First-principles data

| Compound | Symmetry | Functional | Result | observed |
|---|---|---|---|---|
| triclinic ordered Ta0.5Nb0.5Te0.5Se3.5 | P1, #1 | PBEsol | average volume per atom 22.8 A^3/atom | - |
| rock-salt barium telluride | - | PBEsol | average volume per atom 42.0 A^3/atom | volume = 42.62 Å³/atom (diffraction) |
| tetragonal InGa2As3 | I-4m2, #119 | PET-MAD-S 1.6 (machine-learned potential) | average volume per atom 24.6 A^3/atom | - |
| monoclinic BiSbSeTe2 | C2/m, #12 | PBE+D3(BJ) | average interlayer distance d 9.861 Å | - |